Calculated properties

YNiO3 (Pnma) by DFT (r2SCAN) → mean atomic volume 10.5 Å^3/atom
Zr3GeO8 (I-42m) by hybrid DFT (HSE06) → computed smallest direct gap 5.92 eV
wurtzite lithium chloride by diffusion Monte Carlo on cohesion (with LDA's fixed nodes, against r²SCAN) → diffusion Monte Carlo correction to the cohesive energy 0.09 eV/atom
alpha-lithium alanate by DFT (r2SCAN) → mean atomic volume 11.2 Å^3/atom [experiment: volume 11.47 Å³/atom (diffraction)]